First-principles data

crystal; symmetry; system; theory; computed bandgap energy [eV]; measured
6R-TaSe₂; -; +1% biaxial strain in the (0001) plane; HSE06+D3(BJ); 0.00; unstrained TaSe2 (P63/mmc): band gap 0 eV (a metal, no gap)
InMnAgTe₃; Cm; spins parallel; hybrid DFT (HSE06); 1.01; -
Au₂Ag₅; I4/mmm; +1% biaxial strain in the (100) plane; hybrid DFT (HSE06); 0.00; -
ZnLi₂GeS₄; C2; -; TPSSh; 3.65; ZnLi2GeS4 (β, monoclinic, Pc): band gap 3.49 eV
Ti₂RuO₆; P312; +1.5% biaxial strain in the (0001) plane; HSE03; 0.00; -
Bi₃La₆PSe₂; C2/m; -; BEEF-vdW; 0.00; -
CsScMgF6; P312; -; DFT (PBEsol); 6.86; -
GaBN₂; P-6m2; -; HSE06+D3; 2.77; -
Mo2WPt6Cu3; Cmmm; -2% biaxial strain in the (001) plane; HISS; 0.00; -
Fe3Rh2PtNi2; Cm; -; DFT (PBEsol); 0.00; -
GaAu₂AsSe₄; I-4; -; HSE12s; 0.95; -
PbSnSi₄CGe₅; R3; +0.8% biaxial strain in the (0001) plane; DFT (PBEsol); 0.00; -
BiGa3N4; Pmm2; -; hybrid DFT (HSE06); 0.00; -
PdBa₂O₃; Immm; on the lattice of Sr2PdO3; DFT (PBEsol); 0.00; -
Sn₂Si₄C₅Ge; Pmm2; at 5 GPa; HISS; 0.00; -
Ge₆Se₅Te; C2/m; at 8 GPa; LDA (VWN); 0.00; -